Measurements on unstrained MnO (NaCl type, rhombohedrally distorted, R-3m) find an ordered moment of 4.7 μB (for Mn). According to DFT-PBEsol, MnO (#166) (biaxial ε_∥ = -0.5%, (0001) plane) has a m_h* (harmonic average over directions) of 0.695 m₀, a maximum spin magnetic moment on a single atom of 4.262 Bohr magnetons, a strain energy of 0.504 meV/atom and an average in-plane stress (σ_xx + σ_yy)/2 (tensile > 0) of -1.373 GPa. At the DFT-PBE level, Pb3Hf3N8 (#44) (remark: doubtful) shows a ΔE_f of -0.2 eV atom⁻¹. At the GFN1-xTB (tight binding) level, CoNi3Si8 (#221) (biaxial ε_∥ = -0.5%, (111) plane) shows a strain energy of 0.255 meV/atom and an average in-plane stress (σ_xx + σ_yy)/2 (tensile > 0) of -0.672 GPa. According to DFT-HSE06, LiMg6MnO8 (#123) has a maximum spin magnetic moment on a single atom of 3.344 Bohr magnetons. At the SCAN level, CaBi2SnO6 (R-3) shows a calculated VBM–CBM gap of 3.0 eV. Experiment gives BAsO4 (P3121) at ambient pressure a volume of 10.25 Å³/atom (diffraction). According to PBEsol+D3(BJ), BAsO4 (#4) (at 15 GPa) has a cell volume per atom of 9 Å³ per atom. According to DFT-r2SCAN, ordered Mg0.25Zn0.75O (#25) (+0.8% strain applied along the [100] axis) has a cell volume per atom of 12 Å³ per atom. At the DFT-PBEsol level, B2 MgSc (Pm-3m) (-1% uniaxial strain along [110]) shows a calculated VBM–CBM gap of 0.0 eV. According to DFT-PBEsol, NaLiNb2O6 (#146) (biaxial ε_∥ = +1.5%, (11-20) plane) has a strain energy of 3.089 meV/atom and an average in-plane stress (σ_xx + σ_yy)/2 (tensile > 0) of 3.083 GPa. According to PBE+D3(BJ), CuIn2Bi2 (I4mm) has a cell volume per atom of 25 Å³ per atom. At the PET-OMAD-S+D3(BJ) (machine-learned potential) level, MgZn3Sn2Si2N8 (C2) (+2.4% uniaxial strain along [100]) shows a cell volume per atom of 12 Å³ per atom. According to optB88-vdW, AuGaSSe (#160) has an average DOS within approximately ±0.2 eV of the Fermi level of 0.725 states/eV per atom and a ⟨v_F⟩ of 3.797 10⁵ m/s. According to PBE+D3(BJ), TaPtAs2Br2 (#6) (+1% strain applied along the [010] axis) has a lattice constant a of 5.892 Å, a b of 3.293 Å, a unit-cell parameter c of 7.463 Å, a crystallographic density D_x of 8.467 g/cm^3, an average distance from each atom to its closest neighbor of 2.581 Å and a shortest Ta nearest-neighbour distance of 2.612 Å. At the PET-OMat-S+D3(BJ) (machine-learned potential) level, HfZrS4 (C2/m) (+1% biaxial strain in the (100) plane) shows a cell volume per atom of 22 Å³ per atom. According to WC, SnMoO4F2 (#47) (at 2 GPa) has a cell volume per atom of 15 Å³ per atom. At the DFT-PBEsol level, ordered Hg0.5Zn0.5S (#186) shows a compression modulus of 67 GPa.